Calculations on beta-TaNO (P21/c) (+1.6% biaxial strain in the (010) plane) with LDA yield a cell length a of 5.008 Å, a lattice parameter b of 4.947 Å, a c lattice constant of 5.233 Å, a calculated density of 10.97 g/cm^3, an average nearest-neighbor distance ⟨dNN⟩ of 2.015 Å and a d_min(N–first shell) of 2.046 Å. In the lab, TaNO (baddeleyite (monoclinic), P21/c) shows a = 4.967, b = 5.035, c = 5.183 Å (300 K, powder XRD, on the paper's own axes).

Calculations on monoclinic ordered Si0.5Ge0.5 (C2/m, #12) with r²SCAN yield a cell length a of 13.01 Å, a lattice parameter b of 3.927 Å, a c lattice constant of 6.790 Å, a calculated density of 3.917 g/cm^3, an average nearest-neighbor distance ⟨dNN⟩ of 2.377 Å and an interaxial angle β in the conventional cell of 100.0 deg.

With PBE, we obtain for CdZn3 (Pmm2) (+0.8% uniaxial strain along [010]) a cell length a of 2.994 Å, a lattice parameter b of 4.376 Å, a c lattice constant of 5.277 Å, a calculated density of 7.411 g/cm^3, an average nearest-neighbor distance ⟨dNN⟩ of 2.767 Å and a d_min(Zn–first shell) of 2.736 Å.

Calculations on triclinic ordered Cd0.25Hg0.25Zn0.5S (P1, #1) (Cm ordering, 46% unlike pairs) with PBEsol yield a cell length a of 3.949 Å, a lattice parameter b of 6.831 Å, a c lattice constant of 6.927 Å, a calculated density of 5.383 g/cm^3 and an average nearest-neighbor distance ⟨dNN⟩ of 2.373 Å.

With r²SCAN, we obtain for rhombohedral Al4HfZrC5 (R3m, #160) ((0001)-plane biaxial strain: -2%) a cell length a of 3.261 Å, a c lattice constant of 41.22 Å, a calculated density of 5.744 g/cm^3, an average nearest-neighbor distance ⟨dNN⟩ of 2.060 Å, a d_min(C–first shell) of 1.913 Å and a maximum first-shell C–neighbour separation r_max of 2.356 Å.

With PBE, we obtain for Nb4Co7Cu (P2/m) (+0.5% uniaxial strain along [001]) a cell length a of 4.742 Å, a lattice parameter b of 4.786 Å, a c lattice constant of 6.779 Å, a calculated density of 9.150 g/cm^3, an average nearest-neighbor distance ⟨dNN⟩ of 2.493 Å and a d_min(Nb–first shell) of 2.755 Å.

Calculations on trigonal VNb3S4Se4 (P-3m1, #164) ((0001)-plane biaxial strain: -1%) with PBE+D3(BJ) yield a cell length a of 3.309 Å, a c lattice constant of 23.68 Å, a calculated density of 5.721 g/cm^3, an average nearest-neighbor distance ⟨dNN⟩ of 2.485 Å, a d_min(Se–first shell) of 2.474 Å and a maximum first-shell Se–neighbour separation r_max of 2.587 Å.

Calculations on orthorhombic ordered PbZr0.5Hf0.5O3 (Pmm2, #25) ((001)-plane biaxial strain: +2%) with r²SCAN yield a cell length a of 4.207 Å, a lattice parameter b of 8.418 Å, a c lattice constant of 4.159 Å, a calculated density of 8.796 g/cm^3, an average nearest-neighbor distance ⟨dNN⟩ of 2.151 Å and a d_min(Zr–first shell) of 1.983 Å.

With PBEsol, we obtain for tetragonal Fe2CoNi (P4/mmm, #123) a cell length a of 3.564 Å, a c lattice constant of 3.397 Å, a calculated density of 8.823 g/cm^3 and an average nearest-neighbor distance ⟨dNN⟩ of 2.462 Å.

Calculations on Pt2Si3 (P63/mmc) (+1% uniaxial strain along [1-100]) with PBE yield a cell length a of 3.961 Å, a c lattice constant of 12.08 Å, a calculated density of 9.684 g/cm^3, an average nearest-neighbor distance ⟨dNN⟩ of 2.477 Å, a d_min(Pt–first shell) of 2.434 Å and a maximum first-shell Pt–neighbour separation r_max of 2.731 Å. Measurements on Pt2Si3 (P63/mmc) find a = 3.841, c = 11.924 Å (film, X-ray diffraction).

With PBE, we obtain for Fe2Ni (I4/mmm) a cell length a of 2.489 Å, a c lattice constant of 11.09 Å, a calculated density of 8.239 g/cm^3, an average nearest-neighbor distance ⟨dNN⟩ of 2.489 Å and a shortest interatomic distance involving Ni of 2.489 Å.

Calculations on MnP-type platinum silicide (uniaxially strained by +1.5% along [100]) with PBEsol yield a cell length a of 5.669 Å, a lattice parameter b of 3.586 Å, a c lattice constant of 5.894 Å, a calculated density of 12.37 g/cm^3, an average nearest-neighbor distance ⟨dNN⟩ of 2.430 Å and a d_min(Si–first shell) of 2.430 Å. Measurements on PtSi (Pnma) find a = 5.577, b = 3.587, c = 5.916 Å (diffraction, on the paper's own axes). Measurements on unstrained PtSi (MnP type, Pnma) find a density of 12.394 g/cm³ (X-ray density).

With r²SCAN, we obtain for orthorhombic HfWO4 (Cmmm, #65) ((001)-plane biaxial strain: -1.5%) a cell length a of 6.665 Å, a lattice parameter b of 6.823 Å, a c lattice constant of 3.114 Å, a calculated density of 9.997 g/cm^3, an average nearest-neighbor distance ⟨dNN⟩ of 2.017 Å and a d_min(W–first shell) of 1.980 Å.

With PBE, we obtain for monoclinic silica (Cc, #9) a cell length a of 5.117 Å, a lattice parameter b of 8.798 Å, a c lattice constant of 8.428 Å, a calculated density of 2.104 g/cm^3, an average nearest-neighbor distance ⟨dNN⟩ of 1.621 Å and an interaxial angle β in the conventional cell of 91.37 deg. Measurements on it find a = 18.54, b = 4.99, c = 23.83 Å (X-ray diffraction, on the paper's own axes) and a density of 2.3 g/cm³ (tridymite).

Calculations on tetragonal Ga3P2As (I-4m2, #119) with LDA yield a cell length a of 3.866 Å, a c lattice constant of 16.39 Å, a calculated density of 4.692 g/cm^3 and an average nearest-neighbor distance ⟨dNN⟩ of 2.357 Å.

With r²SCAN, we obtain for rock-salt indium arsenide (Fm-3m, #225) a cell length a of 5.688 Å, a calculated density of 6.849 g/cm^3, an average nearest-neighbor distance ⟨dNN⟩ of 2.844 Å, a d_min(In–first shell) of 2.844 Å and a maximum first-shell In–neighbour separation r_max of 2.844 Å. Experimentally, InAs (F-43m) has a density of 5.67 g/cm³.

With PBE+D3(BJ), we obtain for trigonal hafnium ditelluride (P-3m1, #164) a cell length a of 3.884 Å, a c lattice constant of 6.552 Å, a calculated density of 8.415 g/cm^3, an average nearest-neighbor distance ⟨dNN⟩ of 2.870 Å, a d_min(Hf–first shell) of 2.870 Å and a maximum first-shell Hf–neighbour separation r_max of 2.870 Å. In the lab, it shows a = 3.949, c = 6.651 Å (octahedral, metal-rich sample).

With PBE, we obtain for cubic Ta3NbFe2C (Fd-3m, #227) a cell length a of 11.71 Å.

With PBE, we obtain for orthorhombic Pb2BiTaO6 (Amm2, #38) ((001)-plane biaxial strain: +2.4%) a cell length a of 8.305 Å, a lattice parameter b of 6.547 Å, a c lattice constant of 6.596 Å, a calculated density of 8.338 g/cm^3, an average nearest-neighbor distance ⟨dNN⟩ of 2.094 Å and a d_min(Ta–first shell) of 1.846 Å.

With PBE+D3(BJ), we obtain for rhombohedral FePSe3 (R-3, #148) (remark: doubtful) a cell length a of 6.160 Å, a c lattice constant of 17.05 Å, a calculated density of 5.757 g/cm^3, an average nearest-neighbor distance ⟨dNN⟩ of 2.310 Å, a d_min(Fe–first shell) of 2.381 Å and a maximum first-shell Fe–neighbour separation r_max of 2.396 Å.

With rev-vdW-DF2, we obtain for rhombohedral MgGeSi2O6 (R3, #146) a cell length a of 4.733 Å, a c lattice constant of 18.05 Å, a calculated density of 3.545 g/cm^3 and an average nearest-neighbor distance ⟨dNN⟩ of 1.819 Å.

Calculations on FeCoSi4 (R-3m) (-2.4% biaxial strain in the (0001) plane) with PBEsol yield a cell length a of 3.689 Å, a c lattice constant of 19.05 Å, a calculated density of 5.040 g/cm^3, an average nearest-neighbor distance ⟨dNN⟩ of 2.295 Å, a d_min(Si–first shell) of 2.291 Å and a maximum first-shell Si–neighbour separation r_max of 2.330 Å.

Calculations on rhombohedral ordered In0.5Ga0.5As0.5Sb0.5 (R3m, #160) ((0001)-plane biaxial strain: +1%) with PBE yield a cell length a of 4.431 Å, a c lattice constant of 21.37 Å, a calculated density of 5.227 g/cm^3, an average nearest-neighbor distance ⟨dNN⟩ of 2.599 Å, a d_min(In–first shell) of 2.703 Å and a maximum first-shell In–neighbour separation r_max of 2.873 Å.

Calculations on tetragonal ordered Sn0.5Si0.5O2 (I41/a, #88) with PBE yield a cell length a of 4.710 Å, a c lattice constant of 10.97 Å, a calculated density of 5.755 g/cm^3 and an average nearest-neighbor distance ⟨dNN⟩ of 1.742 Å.